Computed values

## marcasite-type iron diselenide (space group Pnnm, no. 58), at 4 GPa
DFT-r2SCAN results
average volume per atom: 16.0 Å³/atom
observed: FeSe2 (Pnnm) at ambient pressure: volume = 16.48 Å³/atom (50 K, diffraction)

## monoclinic lanthanum niobate, at 4 GPa
PET-OMAD-S (machine-learned potential) results
average volume per atom: 13.5 Å³/atom
observed: LaNbO4 (C2/c) at ambient pressure: volume = 13.95 Å³/atom (diffraction)

## HfZr2CN2 (space group P3m1, no. 156)
DFT-PBE results
average volume per atom: 12.3 Å³/atom

## Cu2RhPt (space group I4/mmm)
DFT-r2SCAN results
average volume per atom: 13.1 Å³/atom

## tetragonal rutile tin dioxide, -1% biaxial strain in the (001) plane
MACE-MPA-0+D3(BJ) (machine-learned potential) results
average volume per atom: 12.2 Å³/atom
observed: unstrained SnO2 (P42/mnm): volume = 11.92 Å³/atom (diffraction)

## NiAs-type PtSn (space group P63/mmc, no. 194)
DFT-r2SCAN results
average volume per atom: 20.3 Å³/atom
observed: volume = 19.78 Å³/atom (diffraction)

## InAl2N3 (space group P3m1)
DFT-PBE results
average volume per atom: 12.4 Å³/atom

## ordered Mg0.5Zn0.5O (space group R-3m, no. 166), +0.8% uniaxial strain along [1-100]
PET-OMAD-S (machine-learned potential) results
average volume per atom: 9.6 Å³/atom